HSE06 gives CdMg2SSe2 [Imm2] a calculated band gap of 3.08 eV.
In experiments on unstrained UH2O4 (Pbca), the volume is 12.59 Å³/atom (diffraction). PBEsol+U+SOC gives UH2O4 [Cmce] (+3% biaxial strain in the (100) plane) a volume of 11.0 Å³/atom.
GW (G₀W₀@r2SCAN) predicts that Ga4Al3P3As4 [Imm2] has a calculated band gap of 1.98 eV.
rSCAN predicts that trigonal NaCoRhF6 [P312, no. 149] (on the lattice of AgCoRhF6) has a largest spin moment on one atom of 2.687 μB.
LDA predicts that rhombohedral ordered Hg0.5Mg0.5Se0.5Te0.5 [R3m, no. 160] has a formation energy of -0.55 eV/atom.
PBEsol gives orthorhombic MnFe14Co [Cmmm, no. 65] (+0.5% uniaxial strain along [100]) a density of states within about 0.4 eV of the Fermi level of 0.987 states/eV per atom, a spin polarisation near the Fermi level of 31.27 %, a largest spin moment on one atom of 2.297 μB, an energy relative to the unstrained cell of 0.164 meV/atom and a uniaxial stress, positive in tension of 1.028 GPa.
OFR2 gives monoclinic Ga5AlP2Sb4 [C2, no. 5] a calculated band gap of 0.70 eV.
PBEsol gives triclinic ordered ZnSn0.5Ge0.5As0.5Sb1.5 [P1, no. 1] a lattice constant a of 6.074 Å, a lattice constant b of 6.085 Å, a lattice constant c of 7.420 Å, a density of 5.642 g/cm³, a mean distance to the nearest neighbour of 2.539 Å and a shortest distance from Sb to its first shell of neighbours of 2.603 Å.
MS-PBEl predicts that rhombohedral Mg2Cu3Si [R-3m, no. 166] has a formation energy of -0.22 eV/atom.
HSE06+D3(BJ) gives triclinic C9H9ClN2O2 [P-1, no. 2] (+2.4% biaxial strain in the (001) plane, other dimensions held) (remark: doubtful: the cell isn't fully relaxed) a calculated smallest direct gap of 3.603 eV, a hole mass (harmonic mean over directions) of 3.071 m_e, an energy relative to the unstrained cell of 0.745 meV/atom and a mean in-plane stress, positive in tension of 0.356 GPa.
r2SCAN+rVV10 predicts that triclinic C15Bi2O15W3 [P-1, no. 2] (at 1.5 GPa) has a calculated smallest direct gap of 2.199 eV.
optB86b-vdW gives AlB2 [P6/mmm] a density of states within about 0.2 eV of the Fermi level of 0.125 states/eV per atom.
PBEsol predicts that monoclinic Ni3Al5 [C2/m, no. 12] (-3% biaxial strain in the (001) plane) has a density of states within about 0.2 eV of the Fermi level of 0.347 states/eV per atom, an energy relative to the unstrained cell of 11.75 meV/atom and a mean in-plane stress, positive in tension of -4.399 GPa.
HSE06 gives tetragonal NaAlSiS4 [I-4, no. 82] a volume of 23.7 Å³/atom.
PBEsol gives orthorhombic InAl3PBi3 [Pmm2, no. 25] a volume of 29.7 Å³/atom.
r²SCAN predicts that In6P4SbAs [C222] has a transverse speed of sound in a polycrystal of 2.462 km/s and an elastic Debye temperature of 270.4 K.